Computed values

At the r2SCAN+rVV10 level, HgReO3 (Pmma, orthorhombic) (spin-paired calculation) shows a volume of 15.7 A^3/atom.
At the r²SCAN level, K3ZrSeBrF4 (I4mm, tetragonal) shows a volume of 24.8 A^3/atom.
At the r²SCAN level, Fe2IrBe (F-43m) shows a volume of 11.7 A^3/atom.
According to r²SCAN, BaSrCu2S3 (P212121, orthorhombic) has a volume of 22.6 A^3/atom.
At the r2SCAN+rVV10 level, ZnRh2SnO6 (C2/m, monoclinic) shows a volume of 11.9 A^3/atom.
At the r2SCAN+rVV10 level, BiAlSe2F4 (P1, triclinic) shows a volume of 18.3 A^3/atom.
At the r2SCANh level, LaTaON2 (Pna21) shows a volume of 13.2 A^3/atom.
At the r²SCAN level, Mn2Ru2Al (I4/mmm, tetragonal) shows a volume of 13.5 A^3/atom.
At the r²SCAN level, LiBaSr2Sc2GaAs2O5 (Cmme, orthorhombic) shows a volume of 16.8 A^3/atom.
According to r²SCAN, Li2BaSiO4 (P63cm, hexagonal) has a volume of 12.5 A^3/atom. Experiment gives Li2BaSiO4 (P63cm) a volume of 12.55 Å³/atom (298 K, diffraction).
According to r²SCAN, LaYMo2N6 (P21/m, monoclinic) has a volume of 15.5 A^3/atom.
According to r²SCAN, CoPd2Au4Zn5 (P4/mmm, tetragonal) has a volume of 14.8 A^3/atom.
At the r²SCAN level, CaSc2Si2 (Pnma, orthorhombic) (spin-paired calculation) shows a volume of 22.7 A^3/atom.
At the r2SCAN+rVV10 level, 2H-VSe2 shows a volume of 20.6 A^3/atom.
According to r2SCAN+rVV10, Sr3Pm3TlSnN2 (R-3m, rhombohedral) has a volume of 26.1 A^3/atom.
At the r2SCAN+U level, HoCoB5O10 (P21/c) shows a volume of 8.8 A^3/atom. In the lab, it shows a volume of 8.87 Å³/atom (diffraction).
According to r²SCAN, Fe3Au (Pm-3m, cubic) has a volume of 13.5 A^3/atom.
At the r²SCAN level, Ti3Nb2Mn5 (R3m, rhombohedral) shows a volume of 15.2 A^3/atom.
At the r²SCAN level, Sr3RuO5 (P4/mbm, tetragonal) shows a volume of 14.6 A^3/atom.
According to r2SCAN+rVV10, CoAl2Se4 (I-4) has a volume of 23.5 A^3/atom.
According to r2SCAN+rVV10, RhTiS3 (P-31m, trigonal) has a volume of 17.1 A^3/atom.
At the r2SCAN+rVV10 level, SbSe3 (P1, triclinic) shows a volume of 27.7 A^3/atom.
At the HSE06+D3 level, InVTe3 (R-3m, rhombohedral) shows a volume of 30.2 A^3/atom.
At the r2SCAN+rVV10 level, BAsO3Se (R3, rhombohedral) shows a volume of 17.8 A^3/atom.